Simulation summary

Formula & Symmetry & System & expt. & Theory & Remark & Result \\
\hline
TaRh & P4/nmm & - & - & LDA & - & ΔE_f -0.40 eV per atom \\
PtCu & Pmmn & on the lattice of PtPd & - & PBEsol & - & density of states within about 0.2 eV of the Fermi energy 0.963 states/eV per atom; average v_F 3.292 10⁵ m/s \\
Cs2AlH5 & P4/mmm & - & - & HLE16 & - & one-third of the trace of the high-frequency dielectric tensor 2.676; zero-frequency electronic refractive index (directional average) 1.636; double refraction (n_e − n_o) 0.124 \\
FeAu & No. 129 & - & - & LDA & - & magnetic moment per atom 1.29 μ_B/atom \\
LaLu3O6 & No. 31 & +2% (100) biaxial strain & - & r²SCAN & - & ΔE vs. the undeformed cell 9.097 meV/atom; mean biaxial stress (tension positive) 5.516 GPa \\
lutetium pyrosilicate & No. 12 & +3% (100) biaxial strain & - & r²SCAN & - & ΔE vs. the undeformed cell 15.87 meV/atom; mean biaxial stress (tension positive) 6.746 GPa \\
Ag2PdSn & No. 123 & - & - & PET-OMAD-S (machine-learned potential) & - & volume 17.2 A^3/atom \\
SrCdNBr & R-3m & - & - & r²SCAN & - & crystal density 5.770 g/cm³; average nearest-neighbour interatomic distance 2.631 Å; lattice parameter along the a axis 3.788 Å; unit cell dimension c 40.84 Å; average of the 3 shortest interatomic distances from the Cd site 2.435 Å \\
Pt8NiPd & No. 83 & - & - & r²SCAN & - & volume 14.9 A^3/atom \\
ordered Sr0.75Ca0.25Se2 & No. 3 & - & - & PBEsol & - & conduction-band effective mass 0.12 m0 \\
CaPdZn & No. 74 & - & - & PBEsol & - & ρ(300 K) 18.1 micro-ohm cm \\
ZnGa2SeSTe2 & No. 1 & - & - & PBEsol & - & ΔE_f -0.49 eV per atom \\
GeAlSbSe & No. 156 & - & - & SevenNet-l3i5+D3(BJ) (machine-learned potential) & - & lowest ω_opt(Γ) (< 0 if imaginary) 44.56 cm⁻¹ \\
Sc3Al2AgSe8 & R3m & - & - & r²SCAN & - & hole conductivity effective mass (directional harmonic mean) 0.465 m0; highest Γ-point phonon frequency of the simulation cell 335.7 cm⁻¹; E_mix (ref. Sc5AgSe8 and Al5AgSe8, both F-43m) -3.156 meV/atom \\
YPd7 & No. 225 & - & - & HSE12 & - & volume 16.0 A^3/atom \\
CuAu-ordered copper indium sulfide & - & - & CuInS2 (I-42d): bulk modulus = 75 GPa & r²SCAN & - & K_0 74 GPa \\
Ta5MoN6 & No. 174 & - & - & PET-OMAD-S (machine-learned potential) & - & K_0 301 GPa \\
lanthanum copper oxysulfide & No. 129 & - & optical gap = 3.1 eV (reflectivity) & DD-RSH-CAM+SOC & - & computed VBM–CBM gap 3.69 eV \\
Rb2HSeI & P21/m & - & - & PET-OMAD-S+D3(BJ) (machine-learned potential) & doubtful: it relaxed to a cell whose proportions differ from the given one's by over 8% & lowest ω_opt(Γ) (< 0 if imaginary) 21.14 cm⁻¹ \\
K2Na2Cu4Te3Se & No. 8 & - & - & PET-OMAD-S+D3(BJ) (machine-learned potential) & - & Voigt–Reuss–Hill shear modulus 25.98 GPa; polycrystalline Young's modulus (Hill) 64.08 GPa; highest Γ-point phonon frequency of the simulation cell 236.6 cm⁻¹; E_mix (ref. KNaCu2Te2 and KNaCu2Se2, both P-3m1) 10.86 meV/atom; Poisson's ratio (Voigt–Reuss–Hill average) 0.233; isotropic aggregate V_P 3.807 km/s \\
ordered Rb1.5K0.5S & No. 115 & - & - & PBEsol & - & hole conductivity effective mass (directional harmonic mean) 2.487 m0; Voigt–Reuss–Hill shear modulus 8.22 GPa; polycrystalline Young's modulus (Hill) 21.42 GPa; c11 28.69 GPa; c12 14.73 GPa \\
ordered Ba2Sb0.5P0.5 & No. 123 & fixed Ba4AsP cell & - & r²SCAN & - & ρ(300 K) 70.7 micro-ohm cm \\
BaAsH & No. 160 & - & - & r2SCAN-L & - & conduction-band effective mass 0.44 m0 \\
GaAl2B2N5 & R3m & - & - & LDA & - & conduction-band effective mass 0.41 m0 \\